AuVS2 [R-3m] / DFT (PBEsol) / lowest optical phonon frequency at Γ (imaginary shown as negative): 85.19 1/cm
AlCu$_{6}$Zn [P-6m2] / DFT (PBEsol) / electrical resistivity at 300 K: 3.9 μΩ·cm
ordered Cs$_{0.5}$Rb$_{0.5}$KAuP [Pm] / HSE06 hybrid DFT / V/N: 31.3 Å³ per atom
PtSnTe$_{6}$Ti [P3m1] / rVV10 / lowest optical phonon frequency at Γ (imaginary shown as negative): 19.95 1/cm
TaSn2 [I4/mcm] / AM05 / formation energy per atom: -0.05 eV/atom
In7NP3As3 [R3m] / HSE06 hybrid DFT / computed band gap: 0.00 eV
CuAu-ordered AlGaN2 [P-4m2] / DFT (PBEsol) / orientation-averaged phonon thermal conductivity at 300 K: 136.1 W m⁻¹ K⁻¹ / κ$_{L}$ perpendicular to c at 300 K: 148.9 W m⁻¹ K⁻¹ / directionally averaged lattice thermal conductivity at 300 K without isotope scattering: 145.2 W m⁻¹ K⁻¹
AgCu$_{2}$S$_{4}$Sb [I-42m] / DFT-LDA / V/N: 19.9 Å³ per atom
2H-Se$_{2}$W, P = 4.5 GPa / HSE06+D3(BJ) / computed minimum direct band gap: 2.053 eV; vs expt.: Se2W (P63/mmc): smallest direct gap = 1.69 eV (as the energy of the A exciton, extrapolated to 0 K, by reflectance contrast spectroscopy, on a flake 20 nm thick)
GaRu$_{2}$W [P4/mmm] / PET-OMat-S (machine-learned potential) / formation energy per atom: -0.17 eV/atom
BeSb$_{2}$Sr$_{2}$ [Cmc2$_{1}$] / r2SCAN meta-GGA / formation energy per atom: -0.87 eV/atom
Co$_{4}$LaPd [Cmmm] / r2SCAN meta-GGA (remark: without LO-TO splitting) / ω$_{max}$(Γ): 301 1/cm
Cs2TlVSe4 [I-42m] / r2SCAN meta-GGA / V/N: 36.0 Å³ per atom
As$_{3}$Hf$_{2}$Si [P-4m2] / DFT (PBEsol) (remark: doubtful) / ρ × λ parallel to the c axis: 51.35 10⁻¹⁶ Ω m²
AlAsIn$_{2}$P$_{2}$ [Cm] / DFT (PBEsol) / polycrystalline P-wave velocity: 5.047 km/s / transverse sound velocity v$_{t}$ of the polycrystalline aggregate: 2.754 km/s / Debye temperature from elastic constants: 315.0 K
CN$_{4}$Ru$_{4}$Ta [P3m1] / r2SCAN meta-GGA / computed band gap: 0.00 eV
MgPd2Al [Fm-3m] / WC / formation energy per atom: -0.84 eV/atom
Ge$_{3}$O$_{8}$Zn$_{2}$ [C2/m] / r²SCAN+D3(BJ)-ATM (remark: doubtful) / orientationally averaged effective hole mass (harmonic average): 1.598 m_e
GeS$_{5}$Sr$_{4}$ [I4/mmm] / DFT (PBEsol) / computed minimum direct band gap: 1.210 eV
Mg2CdZnS4 [I-42m] / DFT (PBEsol) / formation energy per atom: -1.07 eV/atom
half-Heusler CoMnTe / PET-OMat-S (machine-learned potential) / V/N: 16.9 Å³ per atom
orthorhombic black P / optB88-vdW / V/N: 20.0 Å³ per atom; vs expt.: volume = 19.03 Å³/atom (293 K, diffraction)
BeMgGeTe4 [I-4] / PET-MAD-S 1.6 (machine-learned potential) / lowest optical phonon frequency at Γ (imaginary shown as negative): 58.58 1/cm
NbO [Pm-3m], ε_[111] = +0.5%, uniaxial / PBEsol+DMFT / largest long-lived d-shell local moment in the paramagnetic state: 0.118 μ_B / maximum instantaneous local moment of a d shell: 1.582 μ_B / quasiparticle mass enhancement 1/Z: 1.132
AlB2-type B$_{2}$Mg [P6/mmm] / r2SCAN meta-GGA / mean density of states in a window of roughly ±0.4 eV centred on E$_{F}$: 0.213 states/eV per atom / isotropically averaged Drude plasma energy: 7.094 eV / bare in-plane plasma frequency ω$_{p}$,ab: 7.259 eV / c-axis unscreened plasma energy: 6.752 eV / orientation-averaged ρλ product: 9.313 10⁻¹⁶ Ω m² / ab-plane ρ × λ: 8.645 10⁻¹⁶ Ω m²; vs expt.: plasma energy = 6.3 eV (roughly, along c, from the spectral weight below 1.7 eV, at room temperature, by ellipsometry and reflectivity, on a single crystal), plasma energy = 6.3 eV (in the basal plane, 295 K, ellipsometry and reflectivity)
Al$_{2}$IrRu$_{2}$Ti [Cmmm] / HSE06 hybrid DFT / bulk modulus: 243 GPa
Cr2SiMoC4 [P3m1] / r²SCAN+SOC / mean density of states in a window of roughly ±0.2 eV centred on E$_{F}$: 0.357 states/eV per atom / max. atomic spin moment m$_{s}$: 2.214 μ_B / largest single-atom μ$_{orb}$ (magnitude): 0.021 μ_B
AlLuMgO$_{4}$ [Imma] / DFT (PBEsol) / lowest optical phonon frequency at Γ (imaginary shown as negative): 71.93 1/cm / direction-averaged optical dielectric constant: 3.631 / n$_{avg}$ (long-wavelength limit, mean over directions): 1.906
ordered Ta$_{0.8}$Nb$_{0.2}$ [R-3m] / r²SCAN+rVV10 / mean density of states in a window of roughly ±0.2 eV centred on E$_{F}$: 1.264 states/eV per atom
Ca4P2ClBr [P2/m] / DFT (PBEsol) / bulk modulus: 38 GPa
Pt$_{3}$Ta$_{2}$ [I4/mmm] / r2SCAN meta-GGA / lowest optical phonon frequency at Γ (imaginary shown as negative): 40.65 1/cm
AlMgPtRu [F-43m] / r2SCAN meta-GGA / V/N: 14.1 Å³ per atom